Computed values

EAM (force field) run on monoclinic Fe2Ni3 (C2/m) finished: volume = 10.6 Å³/atom
r2SCAN+rVV10 run on B1 scandium(III) nitride finished: volume = 11.4 Å³/atom; vs experimental value: volume = 10.94 Å³/atom (diffraction)
DFT-PBEsol run on orthorhombic Ti4CS (F222) finished: volume = 15.0 Å³/atom
DFT-PBEsol run on rock-salt lead sulphide (Fm-3m) finished: volume = 25.6 Å³/atom; vs experimental value: volume = 25.98 Å³/atom (200 K, diffraction)
PET-OMat-S+D3(BJ) (machine-learned potential) run on cubic Cd8TeSe6S (F-43m) finished: volume = 29.0 Å³/atom
DFT-PBEsol run on cubic diamond (carbon) finished: volume = 5.6 Å³/atom; vs experimental value: volume = 5.67 Å³/atom (323 K, diffraction)
DFT-PBE run on orthorhombic Cu2AlInF8 (Immm) finished: volume = 14.1 Å³/atom
SevenNet-l3i5 (machine-learned potential) run on orthorhombic HfTi3S7O (Amm2) finished: volume = 19.5 Å³/atom
MACE-MPA-0 (machine-learned potential) run on monoclinic cobalt monogermanide finished: volume = 13.2 Å³/atom
DFT (LDA) run on Heusler Co2MnSi finished: volume = 10.5 Å³/atom; vs experimental value: volume = 11.09 Å³/atom (diffraction)
PET-OMat-S (machine-learned potential) run on PtAl (P4/mmm) finished: volume = 14.8 Å³/atom
PET-MAD-S 1.6 (machine-learned potential) run on rhombohedral lanthanum cobaltate (LaCoO3) (R-3c) finished: volume = 11.0 Å³/atom; vs experimental value: LaCoO3 (Pm-3m): volume = 11.15 Å³/atom (diffraction)
SevenNet-l3i5 (machine-learned potential) run on SiO2 (P6222) finished: volume = 14.0 Å³/atom; vs experimental value: volume = 13.23 Å³/atom (diffraction)
r2SCAN+rVV10 run on tetragonal NbSb2O3 (P4/mmm) finished: volume = 15.1 Å³/atom
DFT-r2SCAN run on Ta2O5 (Cmmm) finished: volume = 13.8 Å³/atom; vs experimental value: Ta2O5 (Pmmm): volume = 12.73 Å³/atom (diffraction)
DFT-PBEsol run on ilmenite CdSnO3 (R-3) finished: volume = 13.1 Å³/atom